DFT results

MgTa2O6 (space group P42/mnm) by HSE06+D3 → electronic part of the relative permittivity (ε_el) 4.36
covellite CuS (space group P63/mmc) by PBE0 → mean atomic volume 17 A^3/atom [observed: volume 17.01 Å³/atom (diffraction)]